{"formula": "CuPt-ordered In0.5Ga0.5Sb", "case": "at 8 GPa", "xc": "PBE", "volume [Å³ per atom]": 29.3}
{"formula": "Co2Hf3Si3", "sg": "Cmcm", "xc": "SevenNet-0 (machine-learned potential)", "volume [Å³ per atom]": 15.2}
{"formula": "Dy2Fe11Co6B3", "sg": "R-3m", "xc": "PBE", "volume [Å³ per atom]": 12.2}
{"formula": "Al6Cu2PdMn3", "sg": "P2/m", "case": "at 4.5 GPa", "xc": "PET-OMat-S (machine-learned potential)", "volume [Å³ per atom]": 13.0}
{"formula": "Cu (copper)", "lab value": "volume 11.81 Å³/atom (diffraction)", "xc": "PBEsol", "volume [Å³ per atom]": 11.2}
{"formula": "Se (elemental selenium)", "sg": "P3_121", "lab value": "volume 27.10 Å³/atom (diffraction)", "xc": "PBE+D3(BJ)", "volume [Å³ per atom]": 24.2}
{"formula": "CrIrK6F12", "sg": "R-3m", "case": "at 8 GPa", "xc": "PBE", "volume [Å³ per atom]": 15.5}
{"formula": "ordered MgGe0.5Si0.5O3", "sg": "R3", "case": "-1% biaxial strain in the (0001) plane", "xc": "PBEsol", "volume [Å³ per atom]": 9.2}